Simulation summary

DFT-PBE predicts that fcc Li has a DOS near E_F (about ±0.4 eV) of 0.489 states/eV per atom, a shear modulus (VRH average) of 5.72 GPa, a Hill Young's modulus E_H of 15.09 GPa, an elastic modulus C11 of 16.44 GPa, an elastic modulus C12 of 12.65 GPa and an elastic modulus C44 of 11.47 GPa. When Li (bcc, Im-3m) is measured, the Young's modulus is 11.47 GPa (83 K). When Li (phase not stated) is measured, the shear modulus is 4.24 GPa (83 K). DFT-r2SCAN predicts that CsCl-type RuSi in Pm-3m has a DOS near E_F (about ±0.4 eV) of 0.130 states/eV per atom. PW91 predicts that fcc Ca in Fm-3m has a DOS near E_F (about ±0.4 eV) of 1.133 states/eV per atom. DFT (LDA) predicts that In in R-3m (remark: doubtful) has a DOS near E_F (about ±0.4 eV) of 0.430 states/eV per atom. DFT-PBE gives MoTa in P4/nmm (SL with (m, n) = (4, 4)) a DOS near E_F (about ±0.4 eV) of 0.724 states/eV per atom. DFT-r2SCAN predicts that NaCl-type CHf has a DOS near E_F (about ±0.4 eV) of 0.128 states/eV per atom, a direction-averaged ω_p of 3.667 eV and a (ρλ)_avg over directions of 28.03 10⁻¹⁶ Ω m². LAK gives rock-salt SbSc a DOS near E_F (about ±0.4 eV) of 0.151 states/eV per atom. DFT-r2SCAN predicts that C3GeSi4 in P-43m (remark: doubtful) has a DOS near E_F (about ±0.4 eV) of 0.078 states/eV per atom. AM05 gives fcc Ti a DOS near E_F (about ±0.4 eV) of 1.633 states/eV per atom, a direction-averaged ω_p of 5.954 eV and a (ρλ)_avg over directions of 5.354 10⁻¹⁶ Ω m². In experiments on Ti (P63/mmc), the plasma energy is 2.52 eV (Drude fit by eye to infrared optical constants). PW91 predicts that Ta in Im-3m has a DOS near E_F (about ±0.4 eV) of 1.300 states/eV per atom. vdW-DF-cx gives rock-salt ScSe in Fm-3m a DOS near E_F (about ±0.4 eV) of 0.580 states/eV per atom. DFT-PBE gives D022 Al3Ta a DOS near E_F (about ±0.4 eV) of 0.197 states/eV per atom. DFT-r2SCAN gives B19 AuCd a DOS near E_F (about ±0.4 eV) of 0.263 states/eV per atom. DFT-r2SCAN predicts that fcc Pb (remark: doubtful) has a DOS near E_F (about ±0.4 eV) of 0.532 states/eV per atom. SCAN predicts that SSeY2 in P4/mmm has a DOS near E_F (about ±0.4 eV) of 0.422 states/eV per atom.